Compound; Space group; Case; Functional; Remark; Volume [Å³/atom]; experiment
Bi2Te3; R-3m; at 2 GPa; PBEsol; -; 31; Bi2Te3 (R-3m) at ambient pressure: volume = 33.87 Å³/atom (diffraction)
CuTiSc2; P4/mmm; -; r2SCAN; -; 19; -
Cu2Pd5Sb; I4/mmm; -; PBEsol; -; 14; -
Cr2CdSrO8; I-4m2; -; r2SCAN; -; 14; -
MnIr4CuAl2; P4/mmm; -; GAM; -; 14; -
infinite-layer NiLaO2; -; [001] axis strained uniaxially by +1.6%; PBEsol; doubtful; 13; -
Zn2Pt3Mg3; Immm; (001) plane strained biaxially by +1%; r2SCAN; -; 15; -
Ni3Co4Ir; P3m1; -; PBEsol; -; 11; -
Sn3Al3Cu4; P3m1; -; MACE-MPA-0 (machine-learned potential); -; 19; -
Al2Fe6O; Fm-3m; -; PET-OMat-S (machine-learned potential); -; 14; -
Sn4Si9C; Cm; [001] axis strained uniaxially by -1.6%; BEEF-vdW; -; 22; -
Zr5Se4; I4/m; [110] axis strained uniaxially by +2%; r2SCAN; -; 22; -
orthorhombic Cr3C2; -; at 4.5 gigapascals; MACE-MPA-0 (machine-learned potential); -; 8; Cr3C2 (Pnma) at ambient pressure: volume = 8.98 Å³/atom (diffraction)
ZnAu2Nb; Fm-3m; -; r2SCAN; -; 17; -
BeAg2SnTe4; Ama2; -; PBEsol; -; 30; -
VGeO4; I-4; -; r2SCAN; -; 18; -